PBE+D3(BJ) gives a sheet of HfSnS4 (space group C2/m) (3 layers) a valence band maximum below the vacuum level of 6.5 eV.

PBEsol predicts that the (110) face of SnSiO4 (space group I4_1/amd) (thickness t = 4.6 Å) has a valence band maximum below the vacuum level of 7.9 eV.

SCAN gives the (010) face of AlIn2P2As (space group Cm) (thickness t = 8.2 Å) a valence band maximum below the vacuum level of 5.5 eV.

PBE+D3 predicts that a free-standing 2D crystal of BiSbSeTe2 (space group P2/m) (1 monolayer) has a valence band maximum below the vacuum level of 5.1 eV.

r2SCAN predicts that the (100) face of AgYTe2 (space group P-42_1m) (thickness t = 3.5 Å) has a valence band maximum below the vacuum level of 5.2 eV.

rev-vdW-DF2 gives the (11-20) face of AlGaN2 (space group P3m1) (thickness t = 9.4 Å) a valence band maximum below the vacuum level of 6.0 eV.

PBE predicts that the (110) surface of zinc-blende CdTe (space group F-43m) (11.7 Å film) has a valence band maximum below the vacuum level of 5.3 eV. Experimentally, it has an ionisation energy of 5.8 eV ((110) face).

TPSS gives a free-standing 2D crystal of SnSSe (space group C2/m) (1 monolayer) a valence band maximum below the vacuum level of 6.2 eV.

PBE+D3(BJ) predicts that a free-standing 2D crystal of beta-anhydrous magnesium chloride (space group P-3m1) (2 layers thick) has a valence band maximum below the vacuum level of 8.2 eV.

r2SCAN gives the (001) surface of rutile-type ZrO2 (space group P42/mnm) (4.8 Å film) a valence band maximum below the vacuum level of 4.9 eV.

vdW-DF-cx predicts that a sheet of GeSb2Se4 (remark: doubtful) has a valence band maximum below the vacuum level of 5.8 eV.

PBE predicts that the (11-20) surface of CuPt-ordered InGaSb2 (space group R3m) (4.5 Å film) has a valence band maximum below the vacuum level of 4.7 eV.

PBE gives the (100) face of Ag2IBr (space group P4/nmm) (thickness t = 6.4 Å) a valence band maximum below the vacuum level of 5.3 eV.

HSE06@PBE predicts that a tungsten-for-molybdenum substitution (W(Mo)) (next to 2 S, 1 Se and 3 Te) in a sheet of Mo4SeS3Te4 (1 in every 16 substituted) (remark: doubtful) has a valence band maximum below the vacuum level of 6.0 eV.

HSE06@PBE gives a free-standing 2D crystal of tungstenite (tungsten(IV) sulfide) (space group P6_3/mmc) (5 layers thick) a valence band maximum below the vacuum level of 5.3 eV. As measured, WS2 (R3m) has an ionisation energy of 5.74 eV (film, 1 layer).

r2SCAN+D3(BJ) gives the (010) face of Ga3PAsSb (space group Cm) (thickness t = 6.2 Å) a valence band maximum below the vacuum level of 5.2 eV.

r2SCAN predicts that the (11-20) face of Al2GaP2As (space group P3m1) (thickness t = 3.9 Å) has a valence band maximum below the vacuum level of 6.0 eV.

HSE06@PBE predicts that the (110) face of diamond cubic elemental silicon (H-capped slab of thickness 5.8 Å) has a valence band maximum below the vacuum level of 5.2 eV.

PBE gives the (100) surface of SiGe (space group Pmma) (4.0 Å film, hydrogen-capped) a valence band maximum below the vacuum level of 5.0 eV.

HSEsol gives a free-standing 2D crystal of SnZrHfSe2S4 (remark: doubtful) a valence band maximum below the vacuum level of 6.6 eV.

PBE gives the (001) face of cubic scandium(III) nitride (thickness t = 8.9 Å) a valence band maximum below the vacuum level of 3.5 eV.

PBE gives the (11-20) face of silver thioaluminate (space group P3m1) (thickness t = 15.7 Å) a valence band maximum below the vacuum level of 5.9 eV.

LDA gives the (11-20) face of In5P2As3 (space group R3m) (thickness t = 6.4 Å) a valence band maximum below the vacuum level of 5.2 eV.

r2SCAN gives the (100) face of HgCd2SSe2 (space group Imm2) (thickness t = 8.5 Å) a valence band maximum below the vacuum level of 5.9 eV.